RPBE gives InNa2Pt2(0001) surface (#164) an adsorption energy of whole CO2 in RPBE of -1.05 eV.
r²SCAN predicts that a neutral O vacancy in Ba2PdHfO6 (Fm-3m) has a change of the net moment by a vacancy of 0.00 μB.
r²SCAN predicts that F9NaO3Rb4SnW(01-12) surface (#160) has a surface energy of 0.38 J/m2.
r2SCAN+U gives CsSr7Cu4(AsO4)7(SO4) (Pm) a largest atomic moment of 0.71 μB, a magnetisation of 0.00 T and a lead of parallel spins over the best other order of -10.5 meV per magnetic atom.
r2SCAN+rVV10 gives the (001) surface of Cd2SiTe4 (I-4) a semilocal ionisation energy of 5.09 eV and a semilocal electron affinity of 3.56 eV.
HSE06 predicts that Ga2Li2S4SiTe2 (#122) has a calculated least direct gap of 3.41 eV and a calculated band gap with spin-orbit coupling of 3.30 eV.
Experimentally, S2W (R3m) has an ionisation energy of 5.74 eV (film, 1 layer). r2SCAN+D4 predicts that S2W(0001) surface (#190) has an ionization potential of 5.60 eV.
r²SCAN gives CuMnO4V (#63) a bulk modulus of 122 GPa.
r²SCAN gives BIr(001) surface (#62) (slab: large) an adsorption energy of H2O by r2SCAN of -0.97 eV, an adsorption energy of NH3 by r2SCAN of -1.41 eV and an adsorption energy of H2O less that of NH3 by r2SCAN of 0.43 eV.
r²SCAN predicts that GeLaNi2Sb (#129) has a shear modulus of 44 GPa and a Young's modulus of 117 GPa.
r2SCAN+U, scaled to measurement predicts that La2Mg2O12SbSr2Ta (#146) has an energy of Mn²⁺'s emission from r2SCAN+U of 1.69 eV.
r²SCAN gives a neutral N vacancy in Li6PuZr2N6 (P-31m) (N-rich) a formation energy of 3.74 eV.
r²SCAN gives BiGe2O6Tl (#2) a volume of 15.5 Å³/atom.
vdW-DF3-opt2 predicts that Br2H4O4Pb12S15Sr6 (#12) has a formation energy of -1.26 eV/atom.
r²SCAN gives Cu5In2O10Sc3 (#2) a formation energy of -2.07 eV/atom.
r²SCAN gives RbKHf6Ti9C12O6 (P312) a density of 7.22 g/cm³, an energy above competing phases of 38 meV/atom, a cohesive energy of 7.08 eV/atom and a states at Fermi level of 0.09 per eV per atom.
r²SCAN gives Li9Mg8Ni2 (#65) a magnetic moment of 0.00 μB/atom.
the study of adsorption in the RPA (on RPBE's orbitals and r2SCAN+rVV10's structures) gives Br4Re(001) surface (#12) (sites: 1) an adsorption energy of CO in the RPA of -0.08 eV.
Experiment gives Cu4O3 (I41/amd) a volume of 12.09 Å³/atom (diffraction). r2SCAN+U gives paramelaconite (Cu4O3) a volume of 11.9 Å³/atom.
HSE06 predicts that B2O6ScY (#148) has a calculated band gap of 6.61 eV.
r²SCAN gives O5PTa (#63) a formation energy of -2.82 eV/atom.
r2SCAN+U+rVV10 predicts that Co4Mn9O26 (P3c1) has a volume of 10.7 Å³/atom.
r2SCAN+U predicts that HfO12Sr4V3 (#58) has a magnetic moment of 0.15 μB/atom.
r²SCAN predicts that NO4ScZr2 (#63) has a density of 4.55 g/cm³, an energy above competing phases of 29 meV/atom and a cohesive energy of 7.26 eV/atom.